At the r2SCAN level, Al3 Co1 Ti2 (space group R$\bar{3}$m) (at p = 8 GPa) shows a computed bandgap energy of 0.00 eV. According to MACE-MPA-0 (machine-learned potential), Al6 Nb1 Ti1 (space group Cmmm) has a Voigt–Reuss–Hill shear modulus of 100.2 GPa, a Young's modulus E in the Hill approximation of 243.2 GPa, a Poisson's ratio from the Hill-averaged bulk and shear moduli of 0.214, a longitudinal sound velocity v$_{l}$ (polycrystalline) of 8.240 km s⁻¹, a speed of sound (shear waves, polycrystal) of 4.972 km s⁻¹ and a Debye temperature (elastic) of 656.4 K. According to PBEsol, Mo2Ag2Cu (space group I4mm) has a K$_{0}$ of 191 GPa. According to optB88-vdW, As1 Li1 Sr1 (space group P6$_{3}$/mmc) has a directional harmonic mean hole mass ⟨1/m$_{h}$*⟩⁻¹ of 0.245 m0, a Voigt–Reuss–Hill shear modulus of 35.10 GPa, a Young's modulus E in the Hill approximation of 82.06 GPa, an elastic modulus C$_{11}$ of 96.44 GPa and an elastic modulus C$_{12}$ of 17.02 GPa. According to optPBE-vdW, Ba2CaZn3O3S3 (space group R3) has a Debye temperature (elastic) of 295.9 K. At the PBEsol+U+D4 level, Ca1 Cu2 S4 Si1 (space group I$\bar{4}$2m) shows a V/N of 18.9 A^3/atom. At the SevenNet-0 (machine-learned potential) level, SnPb3O6 (space group R3) shows a V/N of 18.9 A^3/atom. According to r2SCAN, Pd1 Ta2 (space group P4/nmm) (+1.5% [001]/[100] shear strain) has a lowest zone-center optical phonon frequency (negative if imaginary) of 80.36 cm^-1. At the SG4 level, Be3 Cd1 Se2 Te2 (space group Fmm2) shows a K$_{0}$ of 62 GPa. At the r2SCAN level, Ge1 Mg1 O4 Pb1 (space group Pmc2$_{1}$) (constrained to the CdPbGeO$_{4}$ lattice) (remark: without LO-TO splitting) shows a highest phonon wavenumber at q = 0 (without LO–TO splitting) of 560 cm^-1. At the PBEsol level, As1 Ca2 Na3 Sb2 Sr1 (space group Amm2) shows a K$_{0}$ of 35 GPa. According to PBEsol+DMFT, B2 NiAl (space group Pm$\bar{3}$m) (+4.5% [001]/[110] shear strain) has a largest screened d-shell local moment in the paramagnetic phase of 0.048 μ_B, a highest instantaneous on-site magnetic moment of the d electrons of 0.929 μ_B and a ratio of the quasiparticle effective mass to the band mass of 1.158. According to HSE06, KB2BiO6 (space group R-3) has a computed E$_{g}$ (direct) of 3.789 eV. According to PBEsol, Al1 Cu2 Ni1 (space group P4/mmm) has an elastic modulus C$_{13}$ of 139.4 GPa, an elastic modulus C$_{33}$ of 225.6 GPa, an elastic modulus C$_{44}$ of 100.1 GPa, a direction-averaged Drude plasma frequency of 6.436 eV, a basal-plane Drude plasma energy ħω_p of 6.861 eV and a ħω_p,c of 5.490 eV. At the SCAN level, HfIr3 (space group Pm-3m) shows a computed bandgap energy of 0.00 eV. According to SevenNet-0 (machine-learned potential), C1 Sc3 Zn1 (space group Pm$\bar{3}$m) has a V/N of 18.2 A^3/atom. At the PBEsol level, Pb4 S1 Se2 Te1 (space group P4/mmm) shows a V/N of 29.1 A^3/atom. According to HSE06, Cd1 S4 Zn3 (space group Pmm2) has a computed E$_{g}$ (direct) of 2.909 eV. Measurements on Cd0.25Zn0.75S (alloy, P63mc) find a band gap of 3.2 eV (film, optical absorption). According to SOGGA, CuAl3Sb2Te2 (space group P-4m2) has a V/N of 27.8 A^3/atom. At the HSE06 level, Cd4 Hg1 Mg1 Se5 Te1 (space group Cm) shows a lowest zone-center optical phonon frequency (negative if imaginary) of 26.10 cm^-1. According to HSE06, 3C-SiC (space group F-43m) (+1.5% biaxial strain in the (110) plane) has a computed E$_{g}$ (direct) of 5.490 eV. In the lab, unstrained SiC (3C, F-43m) shows a smallest direct gap of 6.0 eV (298 K). According to PBEsol, Fe1 Ir4 (space group R$\bar{3}$m) has an elastic modulus C$_{13}$ of 159.1 GPa, an elastic modulus C$_{33}$ of 640.4 GPa, an elastic modulus C$_{44}$ of 178.5 GPa, a largest on-site spin moment of 2.404 μ_B, a Poisson's ratio from the Hill-averaged bulk and shear moduli of 0.241 and a longitudinal sound velocity v$_{l}$ (polycrystalline) of 5.495 km s⁻¹. According to PBEsol, C1 Cl2 N2 Sr2 (space group C2/m) has a ΔH$_{f}$ of -1.65 eV/atom. At the HSE06 level, Al1 As2 Ga5 P4 (space group P3m1) (under uniaxial strain of +2% in the [11$\bar{2}$0] direction, other dimensions fixed) shows a lowest zone-center optical phonon frequency (negative if imaginary) of 45.38 cm^-1. According to HSEsol, Hf2C (space group R-3m) has a V/N of 16.1 A^3/atom. At the GW (G₀W₀@PBEsol) level, Bi2 Ca1 Li2 Sr1 (space group P$\bar{3}$m1) (constrained to the Li$_{2}$SrCaSb$_{2}$ lattice) shows a computed E$_{g}$ (direct) of 1.515 eV. At the r2SCAN level, Co5 Nb2 Ni1 (space group Cmmm) shows a V/N of 12.2 A^3/atom. At the HSE06 level, BaV2F6 (space group P-31m) (remark: not the ground state) shows an electron effective mass m* of 0.55 m0. According to r²SCAN+SOC, Al1 Ga1 Hf1 (space group Imma) has a V/N of 16.7 A^3/atom. According to MACE-MPA-0+D3(BJ) (machine-learned potential), In1 N4 Sc2 Y1 (space group R3m) has a V/N of 12.4 A^3/atom. At the PBEsol level, C1 Nb1 Sn1 V1 (space group P$\bar{3}$m1) shows a K$_{0}$ of 167 GPa. According to PBEsol, AlSiP (space group P3m1) (-4.5% uniaxial strain along [0001]) has a strain energy of 20.73 meV/atom and a uniaxial tensile stress (negative in compression) of -7.121 GPa.